RePd5 (Cmmm), +2.4% biaxial strain in the (001) plane by r2SCAN => V/N 15.0 Å³/atom
rhombohedral Ag2ZrWO6 (R3) by HSE06 => E_form -1.95 eV atom⁻¹
orthorhombic CH4N2Se (P21212) by rVV10 => calculated minimum direct energy gap 2.864 eV
tetragonal Mo3Co4Ni5 (P4/mmm), -2.25% uniaxial strain along [110] by PET-OMat-S (machine-learned potential) => V/N 11.6 Å³/atom
monoclinic barium bismuth oxide (C2/m), +1.5% uniaxial strain along [001] by WC => V/N 16.9 Å³/atom [measured: unstrained BaBiO3 (C2/m): volume 16.42 Å³/atom (diffraction)]
HfGa2F8 (C2/m) by GW (G0W0 from r2SCAN) => calculated bandgap 7.40 eV
tetragonal Mn6SiGeC2 (I-42m), +1% biaxial strain in the (001) plane by r2SCAN+rVV10 => net spin moment 1.47 μ_B/atom
monoclinic Cs2Hg2Br2I3Cl (Pm), +0.8% uniaxial strain along [001] by GW (G0W0 from HSE06) => calculated bandgap 4.34 eV
trigonal Mg3S2Te (P-3m1) by r2SCAN => V/N 20.3 Å³/atom
tetragonal Nb2TiMo (P4/mmm) by TASK => calculated bandgap 0.00 eV
rhombohedral Rb5AgAs2 (R-3m) by WC => bulk modulus B_0 19 GPa
Ge2SeTe (Pmn21) by PBEsol => calculated bandgap 0.38 eV
monoclinic Bi3SbV4O16 (P2), -1.6% biaxial strain in the (100) plane by r2SCAN => maximum first-shell V–neighbour separation r_max 1.805 Å, relative change in the (100) interplanar spacing 1.236 %
UFe3B2 (P6/mmm), +1.5% biaxial strain in the (0001) plane by r2SCAN (remark: without LO-TO splitting) => highest-frequency Γ mode without LO–TO splitting 676 1/cm
monoclinic Sr3Zn4Si2 (C2/m) by WC => V/N 23.4 Å³/atom
MnGa2Al6 (P-62m), +2% uniaxial strain along [0001] by BLYP (remark: doubtful) => near-Fermi-level density of states (DOS, window half-width ≈ 0.2 eV) 0.353 states/eV per atom
tetragonal Fe5Tl (P4/mmm) by r2SCAN => near-Fermi-level density of states (DOS, window half-width ≈ 0.2 eV) 0.604 states/eV per atom, spin polarization around the Fermi energy -49.69 %, highest spin moment of any atom 2.837 μ_B
monoclinic TaNb2Ru8Co (Cm) by r2SCAN => unit-cell parameter a 9.428 Å, unit-cell edge length b 5.450 Å, c-axis lattice parameter 6.667 Å, density 11.96 g/cc, nearest-neighbor distance averaged over all atoms 2.697 Å, cell angle beta (conventional cell) 90.11 deg
orthorhombic Sn5C (Fmmm) by PBEsol => E_form 0.69 eV atom⁻¹
orthorhombic PdNiAuIn (Pmmm) by vdW-DF2 => calculated bandgap 0.00 eV
tetragonal Ti3Co2Cu2 (I4/mmm) by EAM (force field) => V/N 14.0 Å³/atom
monoclinic Ti2ZrMoS8 (P2/m), on the lattice of Ti2ZrMoSe8 by rVV10 => net spin moment 0.16 μ_B/atom
monoclinic C6N6O3 (P21), +1.5% biaxial strain in the (001) plane by HSE06+D3(BJ) (remark: doubtful: the cell may not be fully relaxed) => electron band mass 2.47 m_e
tetragonal Ag4CuAl5 (P4/mmm) by r2SCAN => density 6.638 g/cc, nearest-neighbor distance averaged over all atoms 2.765 Å, unit-cell parameter a 2.865 Å, c-axis lattice parameter 19.20 Å, Ag-site bond length averaged over the 8 nearest neighbours 2.845 Å
Mn3FePd2Ni6 (Pmm2) by MACE-MPA-0 (machine-learned potential) => min. optical phonon freq. at Γ (imag. as negative) 94.81 1/cm
rhombohedral CaLa2CoO6 (R-3) by GAM => net spin moment 0.10 μ_B/atom
rhombohedral Sc2TeS (R3m), -1% biaxial strain in the (10-10) plane by r2SCAN => E_strain 2.481 meV per atom, ⟨σ_∥⟩ (tension positive) -1.814 GPa
CoPt (P-3m1), +1% biaxial strain in the (0001) plane, other dimensions held by LAK => near-Fermi-level density of states (DOS, window half-width ≈ 0.2 eV) 0.699 states/eV per atom, average band velocity magnitude at E_F 4.645 10⁵ m/s, spin polarization around the Fermi energy -48.94 %, highest spin moment of any atom 2.162 μ_B, E_strain 4.134 meV per atom, ⟨σ_∥⟩ (tension positive) 4.412 GPa [measured: unstrained CoPt (CuAuI type, P4/mmm): ordered moment 1.6 μB (for Co, atomically ordered)]
monoclinic GeC2O4 (C2/c) by r2SCAN+rVV10 => Ge-site bond length averaged over the 4 nearest neighbours 2.115 Å
tetragonal Au2NiSn (P4/mmm) by r2SCAN (remark: without LO-TO splitting) => highest-frequency Γ mode without LO–TO splitting 155 1/cm
Cu3SbSe4 (I-42m) by r2SCAN => unit-cell parameter a 5.664 Å, c-axis lattice parameter 11.29 Å, density 5.759 g/cc, nearest-neighbor distance averaged over all atoms 2.426 Å, shortest center-to-vertex distance in the Se coordination polyhedron 2.399 Å, maximum first-shell Se–neighbour separation r_max 2.610 Å [measured: a = 5.654, c = 11.256 Å (tetragonal), density 6 g/cm³ (298 K, pycnometric)]
trigonal TiMo2Si3C6 (P3m1) by HSE06 (remark: doubtful: it includes the strain energy of another functional's geometry) => E_form 0.04 eV atom⁻¹